Simulation summary

Sn4HfS4Se6 in P3m1 was studied in DFT (LDA), where its mean electron mass equals 0.41 m_e.

Within DFT-r2SCAN, FeIr4In3 in P4/mmm (biaxially strained by +1.2% in the (001) plane) is found to have a net moment of 0.6 μB/atom.

C9H5N in P-1 was studied in Hartree-Fock (remark: doubtful: the k-mesh, or the interpolation on it, may be too coarse), where its calculated band gap equals 9.3 eV.

HfNbC2 in P4/mmm was studied in DFT-r2SCAN, where its energy of formation equals -0.9 eV/atom.

Within DFT-r2SCAN, Co3CuAl4 in P2/m (+3.6% uniaxial strain along [001], other dimensions held) is found to have a mean distance to the nearest neighbour of 2.456 Å, a shortest distance from Co to its first shell of neighbours of 2.440 Å and a longest distance from Co to its first shell of neighbours of 2.949 Å.

Within AK13, α-cristobalite GeO2 in P41212 (+0.8% biaxial strain in the (100) plane) is found to have a mean electron mass of 0.67 m_e.

Within DFT-HSE06, Rh7Li in Fm-3m is found to have an energy of formation of -0.1 eV/atom.

C6H10Cl4N4Pd in P-1 was studied in rVV10, where its calculated smallest direct gap equals 1.747 eV.

Within DFT-HSE06, La2NiSb in Pnma is found to have an energy of formation of -0.9 eV/atom.

In experiments on Fe2AlB2 (orthorhombic Fe2AlB2 type, Cmmm), the saturation moment per atom is 0.5 μB (powder, SQUID magnetometry). Within MS-B86bl, Fe2AlB2 in Cmmm (spins parallel) is found to have a net moment of 0.6 μB/atom.

In the lab, TiPo (P63/mmc) shows a volume of 22.66 Å³/atom (diffraction). Within DFT-PBEsol, TiPo in P63/mmc is found to have a volume of 23 Å³/atom.

Within DFT-r2SCAN, ZnSnCl6 in P-3 is found to have an energy relative to the R-3 order of 2.736 meV/atom.

Within DFT-HSE06, PdAl3Bi3 in I4mm (on the lattice of PdIn3Bi3) (remark: doubtful: a control may not isolate what it is meant to, or may not be quite as described) is found to have a density of states within about 0.2 eV of the Fermi level of 0.442 states/eV per atom.

Within DFT-PBEsol, YNiAu4 in F-43m (in the unit cell of YPdAu4) is found to have a density of states within about 0.2 eV of the Fermi level of 0.663 states/eV per atom.

Within DFT-PBEsol, Ti6Nb3FeRu2 in Cmmm (-4.5% strain along the [100] axis, no transverse cell relaxation) is found to have a density of states within about 0.4 eV of the Fermi level of 0.799 states/eV per atom, an energy relative to the unstrained cell of 26.25 meV/atom and a uniaxial stress, positive in tension of -12.65 GPa.

Sc4O in Cmce was studied in DFT-r2SCAN, where its volume equals 20 Å³/atom.